First-principles data

MgHfN2 (space group I4_1/amd, no. 141); r2SCAN meta-GGA; unit-cell parameter a: 4.406 angstrom; lattice constant c: 9.119 angstrom; ρ_calc: 8.662 g/cm^3; average nearest-neighbor distance: 2.190 angstrom; shortest center-to-vertex distance in the Hf coordination polyhedron: 2.184 angstrom; longest center-to-vertex distance in the Hf coordination polyhedron: 2.205 angstrom
HfZrMoRh (space group P4mm, no. 99), pressure: 9 GPa; r2SCAN meta-GGA; unit-cell parameter a: 3.239 angstrom; lattice constant c: 6.489 angstrom; ρ_calc: 11.43 g/cm^3; average nearest-neighbor distance: 2.800 angstrom; shortest center-to-vertex distance in the Zr coordination polyhedron: 2.806 angstrom; longest center-to-vertex distance in the Zr coordination polyhedron: 2.821 angstrom
ordered Mg0.4Cd0.4Zn0.2Te (space group R3m, no. 160); DFT (PBEsol); unit-cell parameter a: 4.513 angstrom; lattice constant c: 55.37 angstrom; ρ_calc: 4.981 g/cm^3; average nearest-neighbor distance: 2.742 angstrom; shortest center-to-vertex distance in the Mg coordination polyhedron: 2.770 angstrom; longest center-to-vertex distance in the Mg coordination polyhedron: 2.797 angstrom
CuAu-I-type MnPd, uniaxial [001] strain of +1%; r2SCAN meta-GGA; unit-cell parameter a: 2.879 angstrom; lattice constant c: 3.594 angstrom; ρ_calc: 8.994 g/cm^3; average nearest-neighbor distance: 2.715 angstrom; shortest center-to-vertex distance in the Pd coordination polyhedron: 2.715 angstrom; longest center-to-vertex distance in the Pd coordination polyhedron: 2.879 angstrom; vs experiment: unstrained MnPd (P4/mmm): a = 2.877, c = 3.585 Å (diffraction)
Ba2SrMn2O8 (space group R-3m, no. 166), biaxially strained by -1.5% in the (0001) plane; HSE06 hybrid DFT; unit-cell parameter a: 5.601 angstrom; lattice constant c: 21.29 angstrom; ρ_calc: 5.170 g/cm^3; average nearest-neighbor distance: 1.878 angstrom; shortest center-to-vertex distance in the Ba coordination polyhedron: 2.541 angstrom; longest center-to-vertex distance in the Ba coordination polyhedron: 2.872 angstrom
Ca2PtNi3 (space group R-3m, no. 166); r2SCAN meta-GGA; unit-cell parameter a: 5.073 angstrom; lattice constant c: 12.85 angstrom; ρ_calc: 7.851 g/cm^3; average nearest-neighbor distance: 2.695 angstrom
TaRu2Pt (space group C2/m, no. 12); r2SCAN meta-GGA; unit-cell parameter a: 5.538 angstrom; unit-cell edge length b: 5.540 angstrom; lattice constant c: 3.845 angstrom; ρ_calc: 16.28 g/cm^3; average nearest-neighbor distance: 2.744 angstrom; mean Ta–neighbor distance (12 nearest neighbors): 2.753 angstrom
IrO3 (space group R-3c, no. 167); r2SCAN meta-GGA; unit-cell parameter a: 4.807 angstrom; lattice constant c: 12.75 angstrom; ρ_calc: 9.377 g/cm^3; average nearest-neighbor distance: 1.903 angstrom
CdMgZnSSe2 (space group Cc), -1.5% uniaxial strain along [010]; r2SCAN meta-GGA; unit-cell parameter a: 7.188 angstrom; unit-cell edge length b: 12.14 angstrom; lattice constant c: 7.176 angstrom; ρ_calc: 4.422 g/cm^3; average nearest-neighbor distance: 2.427 angstrom; shortest center-to-vertex distance in the Zn coordination polyhedron: 2.332 angstrom
NaLiSn2Cl6 (space group R3); DFT (PBEsol); unit-cell parameter a: 7.037 angstrom; lattice constant c: 18.29 angstrom; ρ_calc: 3.049 g/cm^3; average nearest-neighbor distance: 2.617 angstrom
SrPdGe3 (space group Fmm2, no. 42); DFT (PBEsol); unit-cell parameter a: 6.295 angstrom; unit-cell edge length b: 6.311 angstrom; lattice constant c: 10.18 angstrom; ρ_calc: 6.766 g/cm^3; average nearest-neighbor distance: 2.647 angstrom; mean Sr–neighbor distance (17 nearest neighbors): 3.401 angstrom
In5AlAs2Sb4 (space group P3m1, no. 156), biaxially strained by +1% in the (0001) plane; r2SCAN meta-GGA; unit-cell parameter a: 4.530 angstrom; lattice constant c: 21.88 angstrom; ρ_calc: 5.288 g/cm^3; average nearest-neighbor distance: 2.715 angstrom; shortest center-to-vertex distance in the Al coordination polyhedron: 2.452 angstrom; longest center-to-vertex distance in the Al coordination polyhedron: 2.688 angstrom